r2SCAN run on Zr₃In₂N (zirconium indium nitride) (P4₁32) finished: calculated band gap = 0.00 eV
HSE06 run on CaAl2Se2S2 (Fddd) finished: calculated band gap = 4.09 eV
r2SCAN+D4 run on SbTe5 (P2/m) finished: calculated band gap = 0.00 eV
r2SCAN run on TaVSi₄ (tantalum vanadium silicide) (P2) finished: calculated band gap = 0.00 eV
HSE06 run on chalcopyrite BeSnP₂ finished: calculated band gap = 1.64 eV
HSE06 run on FeSiAsO₆ (P3̄1c) finished: calculated band gap = 3.46 eV
HSEsol run on Al32Si16Te15S (P-4) finished: calculated band gap = 1.47 eV
r2SCAN+U run on ZnVO(PO₄) (C2/c) finished: calculated band gap = 1.23 eV
r2SCANh run on ScIrO₄ (scandium iridium oxide) (P2₁/c) finished: calculated band gap = 1.06 eV
GW (G0W0 from r2SCAN) run on BeAl₂SiN₄ (I4̄2m), start: r²SCAN finished: calculated band gap = 5.51 eV
r2SCANh run on K₂NiP₂ (potassium nickel phosphide) (Cmcm) finished: calculated band gap = 1.49 eV
G0W0 with spin-orbit coupling run on BiSbS₃ (Pnma) finished: calculated band gap = 1.44 eV
HSE06 run on Ag₈InGa₇O₁₆ (silver indium gallium oxide) (R3̄m) finished: calculated band gap = 1.90 eV
HSE06 run on calcite-type gallium borate finished: calculated band gap = 6.31 eV
r2SCAN run on La-Pd compound La₇Pd₃ (P6₃mc) finished: calculated band gap = 0.00 eV; vs experiment: band gap = 0 eV (a metal, no gap)
HSE06 run on InGe₂SbTe₅ (P3m1) finished: calculated band gap = 0.43 eV